First-principles data

* vanadium sulfide VS₂, isolated sheet: GGA-PBEsol magnetic moment per atom 0.3 μ_B/atom
* CuIn₂GeO₆ (P6̄m2, no. 187), +1.5% isotropic strain within the (112̄0) plane: LDA maximum site-projected spin moment 0.579 μ_B, E_strain 2.465 meV per atom, average in-plane stress (tensile positive) 2.611 GPa
* BaCrOF₄ (Fdd2, no. 43): r²SCAN calculated E_CBM − E_VBM over the mesh k-points only (may exceed the true E_g, taken as 0 if below 0.1 eV) 0.62 eV
* CsICl₂ (R3̄m, no. 166): PBE0@PBE calculated direct band gap 4.392 eV
* copper iron platinum fluoride CuFePt₂F₁₂ (P1̄, no. 2): HSEsol maximum site-projected spin moment 3.810 μ_B
* Zr2N (P42/mnm): GGA-PBEsol lattice parameter a 5.361 angstrom, lattice parameter c 3.270 angstrom, density 6.943 g/cm^3, mean nearest-neighbor separation 2.246 angstrom
* yttrium mercury chromium oxide YHgCr₃O₈ (P6₃mc, no. 186): PBE+U maximum site-projected spin moment 2.620 μ_B
* hafnium vanadium oxide Hf₃VO₈ (Cmmm, no. 65): GGA-PBEsol atomic volume 10 Å³ per atom
* MgCuZn2O4 (P3m1): SevenNet-l3i5 (machine-learned potential) isotropic shear modulus μ (Hill approximation) 27.56 GPa, Hill-averaged Young's modulus 76.54 GPa, single-crystal elastic constant C11 171.8 GPa, single-crystal elastic constant C12 115.3 GPa, single-crystal elastic constant C13 91.52 GPa, single-crystal elastic constant C33 122.0 GPa
* GeSb₂Te₄ (I4̄m2, no. 119): MACE-MPA-0 (machine-learned potential) atomic volume 32 Å³ per atom
* LiCdAuSn intermetallic (F4̄3m, no. 216): optB88-vdW N(E) within ~0.2 eV of E_F 0.260 states/eV per atom
* wurtzite ZnO, [0001], [112̄0] shear strain component = +1.8%: GW (G0W0@PBE) calculated bandgap 1.6 eV [experimental value: unstrained ZnO (wurtzite, P63mc): band gap 3.37 eV (bulk)]
* Rb₂ClBr (P4/mmm, no. 123): PET-OMAD-S (machine-learned potential) ΔH_f -1.9 eV/atom
* L10 NiZn (P4/mmm), +1% uniaxial strain along [110], other dimensions held: GGA-PBEsol N(E) within ~0.2 eV of E_F 0.319 states/eV per atom
* Se (P3121): r²SCAN (remark: doubtful: it relaxed to a cell whose proportions differ from the given one's by over 8%) single-crystal elastic constant C33 80.99 GPa, single-crystal elastic constant C44 14.30 GPa, Voigt-Reuss-Hill Poisson ratio ν_VRH 0.270, longitudinal wave velocity of the polycrystalline aggregate 2.337 km/s, shear sound speed (polycrystalline) 1.312 km/s, Debye temperature from elastic constants 141.5 K [experimental value: C33 74.1 GPa (hexagonal, single crystal, 300 K), C44 18.3 GPa (single crystal), Poisson's ratio 0.27, longitudinal speed of sound 3350 m/s (293 K), Debye temperature 151.7 K (0 to 4.5 K, calorimetric); Se (amorphous): transverse speed of sound 0.96 km/s (290 K)]
* SnSi5 (P3m1): PET-MAD-S 1.6 (machine-learned potential) lowest ω_opt(Γ) (< 0 if imaginary) 69.01 1/cm
* copper telluride CuTe, isolated sheet, biaxial strain ε_∥ = +1.5%: GGA-PBE N(E) within ~0.2 eV of E_F 0.340 states/eV per atom
* CaMgW2S8 (I-4): GGA-PBEsol atomic volume 22 Å³ per atom
* InS (C2/m): PBE+D3 (remark: doubtful: it relaxed to a cell whose proportions differ from the given one's by over 8%) atomic volume 25 Å³ per atom [experimental value: InS (Pnnm): volume 23.29 Å³/atom (diffraction)]
* GeC (R-3m): PBE0@PBE calculated bandgap 1.7 eV
* B2 RuGa (Pm-3m): revPBE atomic volume 14 Å³ per atom [experimental value: volume 13.64 Å³/atom (diffraction)]
* PbSi₃C₂Ge₂ (P3m1, no. 156): TPSS N(E) within ~0.2 eV of E_F 0.187 states/eV per atom
* NiCu₇In₄ intermetallic (P3̄m1, no. 164), under 4 GPa pressure: r²SCAN lattice parameter a 4.275 angstrom, lattice parameter c 10.73 angstrom, density 9.416 g/cm^3, mean nearest-neighbor separation 2.602 angstrom, minimum first-shell coordination distance d_min of Cu 2.573 angstrom, d_max from Cu to its first coordination shell 3.056 angstrom
* H₃Cu₂O₃Cl (R3̄m, no. 166), under biaxial strain of +2.4% in the (101̄0) plane, other dimensions fixed: MACE-MPA-0 (machine-learned potential) E_strain 4.096 meV per atom, average in-plane stress (tensile positive) 2.417 GPa
* InBNBi (Cm, no. 8): PBE+D3(BJ) mean distance between the bismuth site and the 2 closest atoms 2.481 angstrom
* HfMn₂ intermetallic (P6₃/mmc, no. 194): LDA atomic volume 13 Å³ per atom [experimental value: volume 14.79 Å³/atom (diffraction)]
* wurtzite InP (P63mc): LDA single-crystal elastic constant C33 138.1 GPa, single-crystal elastic constant C44 27.56 GPa
* MnP-type NiSi: GFN1-xTB (tight binding) (remark: doubtful: it relaxed to a cell whose proportions differ from the given one's by over 8%) lowest ω_opt(Γ) (< 0 if imaginary) 73.38 1/cm
* niobium nitride NbN (Fm3̄m, no. 225): GGA-PBE N(E) within ~0.2 eV of E_F 0.525 states/eV per atom
* InGaAl2O6 (Cm), +3% biaxial strain in the (010) plane: HSE06@PBE calculated direct band gap 4.326 eV
* In₂Ga₂SSe₃ (P3m1, no. 156): GW (G0W0@PBEsol) calculated bandgap 1.1 eV
* Li₄Cd₂CS₂ (P4/mmm, no. 123): PET-MAD-S 1.6 (machine-learned potential) single-crystal elastic constant C11 96.80 GPa, single-crystal elastic constant C12 66.58 GPa, single-crystal elastic constant C13 19.88 GPa, single-crystal elastic constant C33 55.05 GPa, single-crystal elastic constant C44 21.30 GPa